Rb2MgTe2 (space group Ibam) by r2SCAN+rVV10 => average volume per atom 40 Å³ per atom
InGa2Sb3 (space group Cc) by r2SCAN meta-GGA => average volume per atom 31 Å³ per atom
TlAgSe (space group Pnma) by HSE06+D3 => average volume per atom 23 Å³ per atom [measured: volume = 25.11 Å³/atom (diffraction)]
La2SnO5 (space group P2_1/c) by r2SCAN meta-GGA => average volume per atom 16 Å³ per atom
TiMoB2 (space group Amm2) by r2SCAN meta-GGA => average volume per atom 10 Å³ per atom
titanium(II) telluride (space group Pnma) by r2SCAN meta-GGA => average volume per atom 23 Å³ per atom [measured: TiTe (P63/mmc): volume = 20.34 Å³/atom (diffraction)]
NaSr4Ge3 (space group I4/mcm) by r2SCAN meta-GGA => average volume per atom 32 Å³ per atom
InAl2F9 (space group P-3c1) by r2SCAN meta-GGA => average volume per atom 12 Å³ per atom